Simulation summary

Calculations on Ca<sub>2</sub>LaSi<sub>6</sub> (P6/mmm, #191) with PBEsol yield a C<sub>11</sub> of 92.27 GPa, a C<sub>12</sub> of 100.4 GPa, a C<sub>13</sub> of 38.67 GPa, a C<sub>33</sub> of 90.26 GPa and a C<sub>44</sub> of 54.81 GPa.
Calculations on ordered Cs<sub>0.5</sub>Rb<sub>0.5</sub>CaSb (P4mm, #99) with MS0 yield a conduction-band effective mass of 0.64 m₀.
Calculations on B2 MnPd (Pm-3m, #221) with r2SCAN+SOC (remark: not the ground state) yield a net magnetization of 2.29 Bohr magnetons per atom.
With PBEsol, we obtain for TbMn2B2 (I4/mmm) (remark: not the ground state) a DOS within ~0.2 eV of E<sub>F</sub> of 2.192 states/eV per atom, a DOS spin polarization near E<sub>F</sub> of -51.63 %, an isotropic shear modulus μ (Hill approximation) of 54.15 GPa, a Hill-averaged Young's modulus of 145.2 GPa, a C<sub>11</sub> of 217.2 GPa and a C<sub>12</sub> of 211.1 GPa.
With r2SCAN+rVV10, we obtain for ordered Sn<sub>0.25</sub>Ge<sub>0.75</sub>S (Pm, #6) a ρ<sub>calc</sub> of 4.404 g/cc, a nearest-neighbor distance averaged over all atoms of 2.452 Å, a unit-cell edge length a of 4.432 Å, a lattice constant b of 3.694 Å, a cell length c of 10.71 Å and a β angle of the conventional unit cell of 90.09 degrees.
Calculations on Zr<sub>4</sub>PtGa (I422, #97) with HSE12s yield a V/N of 20.3 Å³/atom.
With PBEsol, we obtain for ordered LiAl<sub>0.5</sub>Ga<sub>0.5</sub>Se<sub>2</sub> (I-4, #82) a Debye temperature Θ<sub>D</sub> from the average sound velocity of 246.1 K.
Calculations on TiAs<sub>2</sub>O<sub>6</sub>Br<sub>2</sub> (P-3, #147) with HSE06+D3(BJ) (remark: doubtful: the cells may differ in a second way, such as a distortion that only some of them made, so their differences needn't come from the stated change) yield a lowest zone-center optical phonon frequency (negative if imaginary) of 47.80 cm⁻¹.
Calculations on Ca3YLu2Co6 (Cmmm) with PBEsol yield a V/N of 17.5 Å³/atom.
Calculations on Sc2AuAl (P4/mmm) with r2SCAN yield a ΔE<sub>f</sub> of -0.67 eV atom⁻¹.
With PBEsol, we obtain for La<sub>2</sub>NiTe (R-3m, #166) a calculated bandgap of 0.00 eV.
Calculations on B19 TiAu (Pmma, #51) (biaxial ε<sub>∥</sub> = +0.5%, (001) plane) with PBEsol yield a lowest zone-center optical phonon frequency (negative if imaginary) of 75.91 cm⁻¹.
With r2SCAN, we obtain for AlB<sub>3</sub>P<sub>2</sub>Bi<sub>2</sub> (Cmm2, #35) a V/N of 18.1 Å³/atom.
Calculations on Cd2HgZn2S5 (R3m) with MACE-MPA-0 (machine-learned potential) yield a lowest zone-center optical phonon frequency (negative if imaginary) of 25.37 cm⁻¹.
With PBEsol, we obtain for hcp Cd (P63/mmc) (at 6 GPa) (remark: doubtful: the k-mesh, or the interpolation on it, may be too coarse) a basal-plane ρλ of 12.12 10⁻¹⁶ Ω m² and a ρλ product along [001] of 7.520 10⁻¹⁶ Ω m².
With r2SCAN, we obtain for Sr<sub>2</sub>Zn<sub>2</sub>O<sub>2</sub>SeTe (P3m1, #156) (remark: without LO-TO splitting) a highest-frequency Γ mode without LO–TO splitting of 593 cm⁻¹.
Calculations on Cs<sub>3</sub>TaTe<sub>2</sub>Po<sub>2</sub> (Fmm2, #42) with mBEEF yield a V/N of 52.7 Å³/atom.
With LDA, we obtain for Ge<sub>3</sub>S<sub>2</sub>Se<sub>3</sub>Te (P3m1, #156) (in the unit cell of Hf<sub>3</sub>S<sub>2</sub>Se<sub>3</sub>Te) a DOS within ~0.2 eV of E<sub>F</sub> of 0.400 states/eV per atom.
Calculations on Al3Ge (Fm-3m) with PBEsol yield a V/N of 17.1 Å³/atom.
With PBEsol, we obtain for Nb<sub>3</sub>Al<sub>2</sub> (P4/mbm, #127) (remark: without LO-TO splitting) a highest-frequency Γ mode without LO–TO splitting of 476 cm⁻¹.
With PBEsol+D3(BJ), we obtain for anti-K2NiF4-type Ca<sub>4</sub>As<sub>2</sub>O a V/N of 21.3 Å³/atom.
With LDA+SOC, we obtain for Sr<sub>3</sub>Mg<sub>2</sub>Cu<sub>2</sub>As<sub>4</sub> (P-3m1, #164) a lowest zone-center optical phonon frequency (negative if imaginary) of 57.20 cm⁻¹.
With HISS, we obtain for TiNbSi<sub>4</sub>C<sub>6</sub> (Pmm2, #25) a Debye temperature Θ<sub>D</sub> from the average sound velocity of 776.0 K.
Calculations on GaAl<sub>3</sub>BAs<sub>5</sub> (R3m, #160) with r2SCAN yield a lowest zone-center optical phonon frequency (negative if imaginary) of 50.70 cm⁻¹.
Calculations on HfNbC (Pmn2<sub>1</sub>, #31) with PET-OMat-S (machine-learned potential) (remark: doubtful: the cell is unstable against strain in DFT) yield a bulk modulus B of 209 GPa.
Calculations on half-Heusler LiMgP (F-43m, #216) with r2SCAN yield a ρ<sub>calc</sub> of 1.936 g/cc, a nearest-neighbor distance averaged over all atoms of 2.588 Å, a unit-cell edge length a of 5.977 Å and a mean nearest-neighbour (NN) distance of phosphorus for a coordination number of 8 of 2.588 Å. Experiment gives it a = 5.998 Å (cubic MgAgAs type (C1b, half-Heusler), 300 K, neutron powder diffraction).
Calculations on CsLiTeCl<sub>6</sub> (P312, #149) with G0W0+BSE yield a lowest direct exciton binding energy of 1.321 eV, an E<sub>opt</sub> (first bright exciton) of 4.095 eV and a refractive index at λ = 589 nm from the Bethe–Salpeter equation of 1.860.
Calculations on IrCu (I41/amd) (on the lattice of IrRh) with r2SCAN yield an electrical resistivity at 300 K of 27.9 μΩ-cm.
With mBEEF, we obtain for Hf<sub>2</sub>SnN (R-3m, #166) a V/N of 16.4 Å³/atom.
With PBEsol, we obtain for PbGe (Imm2, #44) (remark: without LO-TO splitting) a highest-frequency Γ mode without LO–TO splitting of 243 cm⁻¹.
Calculations on alpha-Si3N4 (P31c) with DD-PBE0 yield a calculated bandgap of 6.89 eV. As measured, it has an optical gap of 5.6 eV (powder, diffuse reflectance edge).
Calculations on ZrRuCoAl (F-43m, #216) with r2SCAN yield a V/N of 14.5 Å³/atom.